PET-OMat-S (machine-learned potential) run on TiTaNbCo₉ (P4mm, #99) finished: K_0 = 208 GPa
r²SCAN+rVV10 run on BaSrTi2O6 (Fm-3m) finished: K_0 = 189 GPa
LDA run on Ga₂PAs (P-4m2, #115), at the lattice parameters of Al₂PAs finished: K_0 = 78 GPa
MACE-MPA-0 (machine-learned potential) run on AgCd₂AlTe₄ (Amm2, #38) finished: K_0 = 35 GPa
GFN1-xTB (tight binding) run on GeSi11 (C2) finished: K_0 = 83 GPa
MACE-MPA-0 (machine-learned potential) run on MgCuZnO₃ (P3m1, #156) finished: K_0 = 116 GPa
optB88-vdW run on Cd4SSeTe2 (Pm) finished: K_0 = 42 GPa
PET-OMat-S (machine-learned potential) run on MoRuSi (F-43m) finished: K_0 = 216 GPa
GGA-PBEsol run on tantalum nitride (I4₁md, #109) finished: K_0 = 363 GPa; vs expt.: TaN (P-6m2): bulk modulus = 351 GPa (powder, in situ high-pressure X-ray diffraction)
r²SCAN run on MgPbAl4O8 (F-43m) finished: K_0 = 184 GPa
SevenNet-0+D3(BJ) (machine-learned potential) run on CdI2-type magnesium iodide (P-3m1, #164) finished: K_0 = 16 GPa
SevenNet-l3i5 (machine-learned potential) run on BiAsS₄ (I4₁/a, #88) finished: K_0 = 47 GPa
GGA-PBEsol run on C15 Laves phase BaPd₂ (Fd-3m, #227) finished: K_0 = 90 GPa
SevenNet-0 (machine-learned potential) run on Ga₃V₃As₈ (P-6, #174) finished: K_0 = 19 GPa
PBE+D3(BJ) run on InGaS₂ (P-3m1, #164) finished: K_0 = 31 GPa
MACE-MPA-0 (machine-learned potential) run on HfMoCN (R3m, #160) finished: K_0 = 242 GPa